| crystal | space group | system | method | atomic volume [Å³/atom] | observed |
|---|---|---|---|---|---|
| rock-salt HfN | Fm-3m | - | PBE+SOC | 11.7 | volume 11.53 Å³/atom (diffraction) |
| chromium(III) nitride | I4/mmm | - | DFT (PBEsol) | 8.4 | CrN (Fm-3m): volume 8.92 Å³/atom (diffraction) |
| Se1 Te1 Zn2 | P3m1 | -2.4% [0001] uniaxial strain | r2SCAN meta-GGA | 25.3 | - |
| Sc2Al3B3N8 | Pm | at 8 GPa | r2SCAN meta-GGA | 9.2 | - |
| K1 Mg1 N2 Y1 | P-4m2 | at 4 GPa | DFT (PBEsol) | 19.4 | - |
| Nb1 S1 Se1 | P-6m2 | P-6m2 atomic arrangement with 5% mixed pairs | PBE+D3(BJ) | 19.9 | - |
| Ti5Al2C3 | R-3m | -3% biaxial strain in the (0001) plane | MACE-MPA-0 (machine-learned potential) | 12.6 | - |
| LiNbO3 | Cmcm | - | DFT (PBE) | 14.3 | LiNbO3 (R3c): volume 10.62 Å³/atom (diffraction) |